Within HSE06, monoclinic germanium monophosphide (#12) (remark: it relaxed far from the starting structure) is found to have an a of 17.300 angstrom, a unit-cell parameter b of 3.625 angstrom, a c of 10.067 angstrom and a beta of 111.21 degrees. In experiments on it, a = 15.195, b = 3.634, c = 9.194 Å (single crystal, single-crystal X-ray diffraction, on the paper's own axes). yttrium disilicide (#191) was studied in MS2, where its a equals 4.023 angstrom and its c equals 4.016 angstrom. As measured, it has a = 3.85, c = 4.14 Å (AlB2 type). CsErZnTe3 (Cmcm) was studied in r2SCAN+D4, where its a equals 4.369 angstrom, its unit-cell parameter b equals 16.933 angstrom and its c equals 11.575 angstrom. Experiment gives it a = 4.36, b = 16.706, c = 11.534 Å (153 K, diffraction, on the paper's own axes). hexagonal close-packed titanium was studied in PBEsol, where its a equals 2.901 angstrom and its c equals 4.589 angstrom. Measurements on it find a = 2.95, c = 4.69 Å (hcp, 293 K, derived from rounded cell volume and c/a). Cu3Au-type PdCu$_3$ was studied in LDA, where its a equals 3.612 angstrom. As measured, it has a = 3.722 Å (L1_2). Within optB86b-vdW, chromium difluoride (#14) is found to have an a of 3.587 angstrom, a unit-cell parameter b of 4.668 angstrom, a c of 5.506 angstrom and a beta of 121.05 degrees. In the lab, CrF2 (P21/c) shows a = 3.505 Å (diffraction cell quoted from ICSD 31827, on the paper's own axes). cobalt(II) tantalate (#136) was studied in r2SCAN0, where its a equals 4.720 angstrom and its c equals 9.134 angstrom. As measured, CoTa2O6 (P42/mnm) has a = 4.738, c = 9.176 Å (295 K, neutron powder diffraction). Within optB88-vdW, spinel CuRh2S4 (Fd-3m) is found to have an a of 9.882 angstrom. In experiments on CuRh2S4 (Fd-3m), a = 9.72 Å (spinel). AgAsSe$_2$ (#166) was studied in vdW-DF-cx, where its a equals 3.882 angstrom and its c equals 19.203 angstrom. Measurements on it find a = 3.915, c = 20.376 Å (diffraction). Cr$_3$B$_4$ (#71) was studied in revPBE+D3, where its a equals 2.905 angstrom, its unit-cell parameter b equals 2.872 angstrom and its c equals 12.869 angstrom. As measured, Cr3B4 (Immm) has a = 2.949, b = 2.992 Å (powder, X-ray diffraction, on the paper's own axes). half-Heusler niobium iron antimonide was studied in OFR2, where its a equals 5.908 angstrom. Measurements on NbFeSb (F-43m) find a = 5.949 Å (polycrystal, 95.1% dense, X-ray diffraction). AuCu3-type YbIn$_3$ was studied in MS2, where its a equals 4.560 angstrom. In the lab, YbIn3 (Pm-3m) shows a = 4.616 Å (ordered Cu3Au type). lithium trihydrogen selenite (#7) was studied in HSEsol, where its a equals 5.414 angstrom, its unit-cell parameter b equals 7.894 angstrom, its c equals 6.982 angstrom and its beta equals 122.67 degrees. 2H-tin(IV) sulfide was studied in vdW-DF-cx, where its a equals 3.663 angstrom and its c equals 5.873 angstrom. Measurements on it find a = 3.63 Å (CdI2 type). SnF4 (I4/mmm) was studied in PBE, where its a equals 4.161 angstrom and its c equals 8.859 angstrom. Experiment gives it a = 4.05, c = 7.93 Å (tetragonal). Within SCAN, NaSc(SeO₃)₂ (Pnma, No. 62) is found to have an a of 12.721 angstrom, a unit-cell parameter b of 5.488 angstrom and a c of 8.122 angstrom. Experimentally, it has a = 12.807, b = 5.465, c = 8.141 Å (298 K, diffraction, on the paper's own axes). Within rev-vdW-DF2, Fe3Al (Fm-3m) is found to have an a of 5.701 angstrom. When Fe3Al (Fm-3m) is measured, a = 5.78 Å (DO3, quoted for 25-35 at.% Al). Heusler Ru2MnSi (Fm-3m) was studied in revPBE+D3, where its a equals 5.832 angstrom. In experiments on it, a = 5.887 Å (L21, 298 K). antifluorite disodium telluride was studied in revPBE, where its a equals 7.443 angstrom. In experiments on it, a = 7.31 Å (fluorite, X-ray diffraction). Within r2SCAN0, Mn5Si3-type Zr$_5$Si$_3$ is found to have an a of 7.971 angstrom and a c of 5.549 angstrom. Measurements on it find a = 7.88 Å (Mn5Si3 type, carbon-stabilised). Within r2SCAN, HgF2 (Fm-3m) is found to have an a of 5.549 angstrom. When it is measured, a = 5.54 Å (fluorite type). Within HSE06+D3, cadmium(II) chloride (#166) is found to have an a of 3.834 angstrom and a c of 17.233 angstrom. Experiment gives it a = 3.846 Å (CdCl2 type). Within LDA, CsLu$_7$S$_{11}$ (#64) is found to have an a of 14.872 angstrom, a unit-cell parameter b of 13.066 angstrom and a c of 18.392 angstrom. When it is measured, a = 15.228, b = 13.357, c = 18.777 Å (293 K, diffraction, on the paper's own axes). δ′-LiAl$_3$ was studied in PBE0, where its a equals 4.013 angstrom. Experiment gives it a = 4.01 Å (δ' (L12)).